Simulation summary

TlHfS2 in P63/mmc | r²SCAN (remark: the magnetic order is undecided) | maximum local magnetic moment 0.16 μB | net magnetization 0.05 T | Fermi-level spin polarization magnitude 58 % | ferromagnetic stabilization energy relative to the lowest competing magnetic order 1 meV per magnetic atom
Al$_2$YC$_2$ in P6$_3$/mmc, hexagonal | r²SCAN (remark: the magnetic order is undecided) | maximum local magnetic moment 0.20 μB | net magnetization 0.07 T | Fermi-level spin polarization magnitude 23 %
MnLiAs in R$\bar{3}$m, rhombohedral | r²SCAN | maximum local magnetic moment 4.07 μB | net magnetization 0.00 T | ferromagnetic stabilization energy relative to the lowest competing magnetic order -314 meV per magnetic atom; vs experiment: MnLiAs (tetragonal, antiferromagnetic, P4/nmm): ordered moment = 3.72 μB (for Mn, 1.6 K, neutron powder diffraction)
RuLa$_2$N$_3$ in Immm, orthorhombic | PBEsol (remark: the magnetic order is undecided) | maximum local magnetic moment 0.15 μB | net magnetization 0.00 T | Fermi-level spin polarization magnitude 0.0 % | ferromagnetic stabilization energy relative to the lowest competing magnetic order -2 meV per magnetic atom